## KLiZnTe$_2$ (P3m1)
LDA+U results
remark: without LO-TO splitting
top optical phonon: 350 cm-1

## In4GeSb2S (I-42m)
PBEsol results
remark: without LO-TO splitting
top optical phonon: 212 cm-1

## Al$_2$C (P-3m1)
HSE06+D3(BJ) results
remark: without LO-TO splitting
top optical phonon: 645 cm-1

## germanium disulfide (GeS$_2$) (P3$_1$21), biaxial ε$_∥$ = +0.75%, (0001) plane
optB88-vdW results
remark: without LO-TO splitting
top optical phonon: 372 cm-1

## GaAl$_4$P$_2$As$_3$ (I-4m2), under uniaxial strain of +1.5% in the [110] direction
r2SCAN results
remark: without LO-TO splitting
top optical phonon: 436 cm-1

## HfZrSnN (P-6m2)
MACE-MPA-0 (machine-learned potential) results
remark: without LO-TO splitting
top optical phonon: 401 cm-1

## TaPd$_2$Ni (P4/mmm)
HSE12s results
remark: without LO-TO splitting
top optical phonon: 225 cm-1

## CsRbHOCl (P1)
PBEsol results
remark: without LO-TO splitting
top optical phonon: 3645 cm-1

## InAl$_3$P$_2$Sb$_2$ (Cm)
HSE06 results
remark: without LO-TO splitting
top optical phonon: 395 cm-1

## delafossite copper gallium oxide (R-3m)
r2SCAN+D3(BJ)-ATM results
remark: without LO-TO splitting
top optical phonon: 732 cm-1
experiment: highest zone-centre phonon = 729 cm⁻¹ (rhombohedral delafossite, Raman spectroscopy)

## LaHfRh$_2$ (P4/mmm)
vdW-DF-cx results
remark: without LO-TO splitting
top optical phonon: 166 cm-1

## monoclinic Na₂CaHfTe₄ (P2/m, monoclinic), (001) biaxial strain, ε = -1.6%
HSE06 results
remark: without LO-TO splitting
top optical phonon: 216 cm-1

## LaSn$_2$ (I4$_1$/amd)
MACE-MPA-0 (machine-learned potential) results
remark: without LO-TO splitting
top optical phonon: 170 cm-1

## ceria (CeO$_2$) (Fm-3m), +3% shear, axes [001] and [110]
PBEsol results
remark: without LO-TO splitting
top optical phonon: 436 cm-1
experiment: unstrained CeO2 (cubic fluorite, Fm-3m): highest zone-centre phonon = 464 cm⁻¹ (ceramic, 300 K, Raman scattering)

## ordered VS₀.₅Se₀.₅Te (P3m1)
r2SCAN+rVV10 results
remark: without LO-TO splitting
top optical phonon: 319 cm-1

## BaIn$_2$O$_2$ (I4$_1$/amd)
PBEsol results
remark: without LO-TO splitting
top optical phonon: 414 cm-1

## hexagonal Sb2Te (P-3m1), +1.6% uniaxial strain along [1-100], other dimensions held
r2SCAN+D3(BJ) results
remark: without LO-TO splitting
top optical phonon: 173 cm-1
experiment: Sb2Te (P-3m1): highest zone-centre phonon = 162 cm⁻¹ (film, Raman at room temperature)

## Ga$_3$PSb$_2$ (P3m1)
PBEsol results
remark: without LO-TO splitting
top optical phonon: 349 cm-1

## CsNaOsO$_4$ (I-4), in the unit cell of RbNaOsO$_4$
r2SCAN results
remark: without LO-TO splitting
top optical phonon: 906 cm-1

## AuGeSb (P3m1), in the unit cell of AuGeAs
HSE06 results
remark: without LO-TO splitting
top optical phonon: 187 cm-1

## Fe$_2$Mn$_3$Ni (C2/m)
PBEsol results
remark: not the ground state; doubtful; without LO-TO splitting
top optical phonon: 291 cm-1

## SnGeSi (P3m1), biaxial ε$_∥$ = +2%, (0001) plane
SevenNet-l3i5 (machine-learned potential) results
remark: without LO-TO splitting
top optical phonon: 394 cm-1

## Nb$_2$RuMo$_4$ (R3m)
SevenNet-l3i5 (machine-learned potential) results
remark: without LO-TO splitting
top optical phonon: 221 cm-1

## AlB4N4P (R3m)
HSE06 results
remark: without LO-TO splitting
top optical phonon: 1196 cm-1